Simulation summary

| formula | symmetry | functional | cell volume per atom [Å³/atom] | measured |
|---|---|---|---|---|
| OsSeS | Pmn21 | DFT-r2SCAN | 17.0 | - |
| Li<sub>3</sub>(N<sub>3</sub>)Br<sub>2</sub> | C2 | DFT-r2SCAN | 18.9 | - |
| AgSb<sub>2</sub>Se<sub>3</sub>Cl | P2<sub>1</sub>/m | r2SCAN+rVV10 | 24.6 | - |
| rhombohedral potassium iodate | - | DFT-r2SCAN | 17.9 | KIO3 (P1): volume 17.76 Å³/atom (diffraction) |
| M'-terbium orthotantalate | - | DFT-r2SCAN | 12.3 | - |
| KGa2I3Br4 | P1 | r2SCAN+rVV10 | 36.1 | - |
| BaPd<sub>3</sub>Pt<sub>2</sub> | P6/mmm | DFT-PBEsol | 18.9 | - |
| ScMgH<sub>4</sub> | R-3m | DFT-r2SCAN | 8.9 | - |
| potassium gallium disulfide (KGaS<sub>2</sub>) | I-42d | DFT-PBE | 26.3 | - |
| CaAg<sub>2</sub>Te<sub>2</sub> | P-3m1 | r2SCAN+rVV10 | 27.0 | - |
| LuZn3N3 | P63/mmc | DFT-HSE06 | 12.1 | - |
| VCr2C2 | Cmcm | DFT-r2SCAN | 9.6 | volume 9.27 Å³/atom (diffraction) |
| Ba<sub>2</sub>Sb<sub>2</sub>P<sub>5</sub>Br | P2<sub>1</sub>/m | r2SCAN+rVV10 | 29.2 | - |
| NiH | P63/mmc | DFT-r2SCAN | 6.2 | - |
| Sr<sub>2</sub>LaN<sub>2</sub> | R-3m | DFT-PBEsol | 24.2 | - |
| Hg<sub>2</sub>SnF<sub>6</sub> | I4/mmm | DFT-r2SCAN | 14.8 | - |